With r2SCAN, we obtain for hexagonal NaSnP (P63mc, hexagonal) an electronic permittivity of 8.90.

Calculations on phase III Na2SO4 with r2SCAN (remark: without LO-TO splitting) yield a top optical phonon of 1202 cm⁻¹. In experiments on Na2SO4 (thenardite, Fddd), the highest zone-centre phonon is 1154 cm⁻¹ (Raman spectroscopy).

Calculations on monoclinic Li2MgCl4 (Pc, monoclinic) with r2SCAN yield a static permittivity of 4.2.

Calculations on HfNb4Mo (P-3m1) (pair: Mo Nb) with a learned potential yield a cost of the cheapest exchange of two atoms by a learned potential, in cells that it relaxed and DFT didn't of -0.19 eV and a height of the lowest other order in the smallest cells, or in any if it lies clearly below the crystal, by a learned potential, in cells that it relaxed and DFT didn't of -25 meV per atom.

With r2SCAN, we obtain for BaThF6 (P-6m2) a density of 6.67 g/cm³, an energy above competing phases of 88 meV/atom and a cohesive energy of 5.95 eV/atom. In experiments on BaThF6 (phase not stated), the density is 6.7 g/cm³.

With PBEsol, we obtain for orthorhombic Ra3SrBi2 (Immm, orthorhombic) a density of 7.25 g/cm³ and a states at Fermi level of 0.66 per eV per atom.

Calculations on monoclinic OsSbP (P21/c, monoclinic) with r2SCAN yield an energy of formation of -0.25 eV per atom.

With r2SCAN's bands fitted to HSE06's (with spin-orbit coupling), we obtain for tetragonal Sr2CdN2 (I4/mmm, tetragonal) (temperature: 300, bands: hse06, carriers: holes, doping: 19) a band gap of the bands used, in HSE06 with spin-orbit coupling of 1.15 eV.

With PBEsol, we obtain for rhombohedral Nb4BAs3 (R3m, rhombohedral) a logarithmic mean energy of the phonons that couple of 21.4 meV and a product of λ and the phonons' mean square energy of 251 meV².

With r2SCAN, for the best-conducting or the mean polarisation, we obtain for orthorhombic BaTe3 (Cmcm, orthorhombic) an energy of the lowest plasmon for the best-conducting or the mean polarisation of 3.42 eV.

With r2SCAN, we obtain for rhombohedral KBiSe2 (R-3m, rhombohedral) a static permittivity of 39.6.

Calculations on K2CdSiTe4 (I-42m) with r2SCAN+rVV10 yield a net moment of 0.00 μB per atom.

Calculations on monoclinic Be2P2O7 (C2/m, monoclinic) with r2SCAN+rVV10 yield a net moment of 0.00 μB per atom.

With PBEsol against the same mixture, we obtain for orthorhombic Li2ZnGe3 (Pna21, orthorhombic) (compare: mixture) an energy in PBEsol above the mixture of its competing phases of 10 meV per atom.

Calculations on cubic Cs3TlF4 (Pm-3m, cubic) with r2SCAN yield a mean electron mass of 0.79 electron masses.

With r2SCAN+rVV10, we obtain for tetragonal BaHfS3 (I4/mcm, tetragonal) a density of 5.63 g/cm³, an energy above competing phases of -25 meV/atom and a cohesive energy of 5.79 eV/atom.

With r2SCAN+rVV10, we obtain for orthorhombic KWO2N (Pmc21, orthorhombic) a volume of 12.9 Å³ per atom.

With r2SCAN, we obtain for tetragonal FeRhAl2 (I4/mmm, tetragonal) a density of 6.81 g/cm³, a cohesive energy of 5.00 eV/atom and a states at Fermi level of 0.225 per eV per atom.

With r2SCAN, we obtain for tetragonal BaLaGaO4 (I4mm, tetragonal) a largest coupling of a longitudinal thickness vibration of 2.0 %, a largest longitudinal piezoelectric strain coefficient of 10.0 pC/N, a largest longitudinal piezoelectric stress coefficient of 1.21 C/m², a largest transverse coefficient e31,f of a clamped film of 1.89 C/m², a largest longitudinal piezoelectric voltage coefficient of 29.0 mV m/N and a largest harvesting figure e31,f²/ε of 11.0 GPa.

Calculations on cubic Ni3Al7 (Im-3m, cubic) with PBEsol yield a mean linear thermal expansion at 300 K in the full quasi-harmonic approximation by PBEsol of 11.1 10⁻⁶/K and a share of the other modes' expansion at 300 K that stiffening modes cancel, by PBEsol of 0.0 %.

With PBEsol, we obtain for BaPdH2 (P4/mbm) a net moment of 0.00 μB per atom.

With HSE06, we obtain for triclinic Na2TiWO6 (P-1, triclinic) a calculated least direct gap of 5.29 eV, a calculated band gap with spin-orbit coupling of 5.20 eV, a density of 5.05 g/cm³ and an energy above competing phases of 17 meV/atom.

Calculations on monoclinic Li3NbO4 (P2/c, monoclinic) (spin polarisation off) with r2SCAN+U yield an energy of formation of -2.70 eV per atom.

Calculations on tetragonal KPd2Si2 (I4/mmm, tetragonal) with PBE yield a net moment of 0.00 μB per atom.